First-principles data

formula & symmetry & case & theory & remark & result & experiment \\
\hline
Ga2PbBr6 & R3 & - & HSE06+D3(BJ) & - & calculated maximum bandgap in the neighbourhood of the Fermi energy 3.382 eV; calculated E_gap (HOMO-LUMO) 3.382 eV & - \\
YAB (YAl3B4O12) & R32 & In substituting for B (site 1 of 2), 1 in 8 & hybrid DFT (HSE06) & - & calculated maximum bandgap in the neighbourhood of the Fermi energy 6.287 eV; calculated E_gap (HOMO-LUMO) 6.287 eV & undoped YAl3B4O12 (R32): optical gap 7.5 eV (ultraviolet transmission cutoff) \\
Hg2Zn3Se2Te3 & Cm & neutral interstitial O atom, supercell size: 30 atoms & hybrid DFT (HSE06) & - & calculated maximum bandgap in the neighbourhood of the Fermi energy 0.750 eV; calculated E_gap (HOMO-LUMO) 0.750 eV & - \\
SiGe & Pmmn & - & TASK & - & calculated maximum bandgap in the neighbourhood of the Fermi energy 0.680 eV; calculated E_gap (HOMO-LUMO) 0.680 eV & Si0.5Ge0.5 (alloy, amorphous): optical gap 1.45 eV (film, hydrogenated a-Si,Ge:H, about 50 at.% Ge, glow discharge, Tauc plot) \\
normal spinel magnesium aluminate & - & - & DFT (r2SCAN) & - & calculated maximum bandgap in the neighbourhood of the Fermi energy 6.226 eV; calculated E_gap (HOMO-LUMO) 6.226 eV & - \\
RbTlS & C2/m & neutral Tl vacancy, supercell size: 36 atoms & hybrid DFT (HSE06) & - & calculated maximum bandgap in the neighbourhood of the Fermi energy 1.901 eV; calculated E_gap (HOMO-LUMO) 0.047 eV; net magnetic moment of the simulation cell (spin only) 1 μ_B; maximum spin magnetic moment on a single atom 0.118 μ_B & - \\
SnGe7Se3Te5 & Pm & S-for-Te substitution (site 2 of 5), 1 of 10 replaced & hybrid DFT (HSE06) & - & calculated maximum bandgap in the neighbourhood of the Fermi energy 0.439 eV; calculated E_gap (HOMO-LUMO) 0.439 eV & - \\
lithium hydroxide & P4/nmm & neutral H vacancy, supercell size: 24 atoms & r2SCAN+D3(BJ) & doubtful & calculated maximum bandgap in the neighbourhood of the Fermi energy 3.212 eV & - \\
GeSi4 & I41/amd & Al substituting for Ge, 1 in 10 & hybrid DFT (HSE06) & - & calculated maximum bandgap in the neighbourhood of the Fermi energy 0.937 eV; calculated E_gap (HOMO-LUMO) 0.000 eV & Si0.8Ge0.2 (alloy, amorphous): optical gap 1.62 eV (film, hydrogenated (a-Si1-xGex:H), glow discharge) \\
cesium hydride & P-6m2 & Ba-for-Cs substitution, 1 of 18 replaced & DSH & doubtful: the k-mesh, or the interpolation on it, may be too coarse & calculated maximum bandgap in the neighbourhood of the Fermi energy 3.889 eV; net magnetic moment of the simulation cell (spin only) 1 μ_B; maximum spin magnetic moment on a single atom 0.018 μ_B & CsH (Fm-3m): band gap 4.4 eV (at zero pressure) \\
Y2CoNiO6 & R-3 & Mg-for-Ni substitution, 1 of 4 replaced & DFT (r2SCAN) & doubtful & calculated maximum bandgap in the neighbourhood of the Fermi energy 0.359 eV & - \\
zirconium germanate & C2/c & Si-for-Ge substitution, 1 of 4 replaced & SG4 & - & calculated maximum bandgap in the neighbourhood of the Fermi energy 3.985 eV; calculated E_gap (HOMO-LUMO) 3.985 eV & - \\
Cu4In3AlSe8 & P1 & - & DFT (r2SCAN) & - & calculated maximum bandgap in the neighbourhood of the Fermi energy 0.323 eV; calculated E_gap (HOMO-LUMO) 0.323 eV & CuIn0.75Al0.25Se2 (alloy, I-42d): band gap 1.2 eV (film, optical transmission) \\
LiBeAs & P63mc & neutral As vacancy, supercell size: 72 atoms & hybrid DFT (HSE06) & - & calculated maximum bandgap in the neighbourhood of the Fermi energy 1.009 eV; calculated E_gap (HOMO-LUMO) 0.298 eV; net magnetic moment of the simulation cell (spin only) 1 μ_B; maximum spin magnetic moment on a single atom 0.206 μ_B & - \\
NaSr2RuO6 & P21/c & neutral Na on the Sr site, supercell size: 40 atoms & DFT-PBEsol & doubtful: the moment doesn't fit the electron count, so bands are partly filled on this k-mesh & calculated maximum bandgap in the neighbourhood of the Fermi energy 0.522 eV; calculated E_gap (HOMO-LUMO) 0.000 eV & - \\
cotunnite-type calcium fluoride & - & - & DFT (r2SCAN) & - & calculated maximum bandgap in the neighbourhood of the Fermi energy 8.788 eV; calculated E_gap (HOMO-LUMO) 8.788 eV & CaF2 (fluorite, Fm-3m): band gap 12.2 eV (low temperature) \\